Simulation summary

Formula; Symmetry; Case; Functional; Remark; Calculated band gap [eV]; measured
orthorhombic ordered In₀.₅Al₀.₅P₀.₅Sb₀.₅; Pmm2; -; DFT-PBE; -; 0.32; -
NaTlZn2F6; Pmm2; at 5 GPa; HSE06@PBE; -; 5.20; -
tetragonal SrAg₂BiP; I4mm; keeping the SrPd₂BiP lattice; DFT-PBEsol; -; 0.00; -
orthorhombic ordered In₀.₅Ga₀.₅P; Pmn2₁; shear strain of +4.5% between the [001] and [100] directions; HSE06@PBE; -; 1.69; unstrained In0.5Ga0.5P (alloy, F-43m): band gap = 1.85 eV (direct)
orthorhombic B₈N₇P; Fmm2; -; PBE0@PBE; -; 3.61; -
tetragonal LaBiAl₂O₆; I4̄2m; -; DFT (LDA); -; 2.47; -
cubic SrZrO3; Pm-3m; -; DFT-PBEsol; -; 3.31; -
Zn2SeTe; P3m1; -; DFT-PBE; -; 0.56; ZnSe0.5Te0.5 (alloy, F-43m): band gap = 2.12 eV
CuAlAsBr; I212121; +1.6% biaxial strain in the (001) plane, other dimensions held; PBE+D3(BJ); -; 1.02; -
cubic elemental tin (Sn); Pm3̄m; starting from the Pm-3m structure; r2SCAN+D3(BJ); -; 0.00; Sn (Fd-3m): band gap = 0 eV (at an unstated temperature)
monoclinic GeAs₂S₂Te₂; Cm; -; DFT-HSE06; -; 0.35; -
tetragonal ordered ZnS₀.₅Se₀.₅; P4̄m2; -; DFT-PBE; -; 1.47; -
orthorhombic sodium metagermanate (Na₂GeO₃); Cmc2₁; under 10 GPa pressure; mBJ; -; 6.29; -
cubic perovskite barium tin oxide; -; -; HSEsol; -; 2.44; band gap = 3.1 eV (perovskite)
BaCaTi2O6; P4/mmm; -; DFT-PBEsol; -; 1.81; -
orthorhombic Zr₂GaBi; Amm2; shear strain of +4.5% between the [001] and [010] directions; PW91; -; 0.00; -
orthorhombic BiGaPSb; Pmm2; -; DFT-PBEsol; -; 0.00; -
monoclinic RuPd₂NiSi₄; Pm; -; LDA (VWN); -; 0.00; -
trigonal ordered Hg₀.₅Mg₀.₅S; P3m1; uniaxially strained by +1% along [0001]; BLYP; -; 0.78; -
w-boron nitride; -; under 8 GPa pressure; B3LYP; -; 7.26; BN (hexagonal, P63/mmc) at ambient pressure: band gap = 5.96 eV (indirect)
4H-carborundum; -; +4.5% equibiaxial strain in (0001); AM05; -; 1.74; unstrained SiC (4H, P63mc): band gap = 3.26 eV (indirect)
rhombohedral Sc₂YAlO₆; R3; keeping the Sc₂InAlO₆ lattice; PBE0; -; 7.03; -
sphalerite-type cadmium(II) telluride; -; -; GW (G0W0 from PBE); -; 1.45; band gap = 1.45 eV (cubic)
ferroelectric lithium metatantalate; -; -; HSE06@PBE; -; 5.75; band gap = 4.7 eV
Al2SbAs; R3m; -; GW (G0W0 from PBE); -; 1.21; -
monoclinic Co₃Ni₂Si₁₀; C2/m; +2.4% equibiaxial strain in (001); DFT-PBE; -; 0.00; -
rhombohedral CoNi₄Si₁₀; R3̄m; -; DFT (LDA); -; 0.00; -
WSSe; -; sheet, +1.5% uniaxial strain along a shortest lattice vector, other dimensions held; DFT-HSE06; -; 2.22; -
stannite CuZn₂GaS₄; -; uniaxially strained by -0.75% along [001]; DFT (LDA); -; 1.23; -
monoclinic LuScTa₂O₈; P2; [001] axis strained by -3%, remaining dimensions unchanged; DFT-PBE; -; 4.16; -
trigonal ordered Zr₀.₇₅Ti₀.₂₅SSe; P3m1; -; r2SCAN0; doubtful: the step to a band edge, which was taken from another method's bands, may not hold here; 1.66; -
monoclinic ordered Ge₀.₅Si₀.₅O₂; C2; -; WC; -; 4.33; -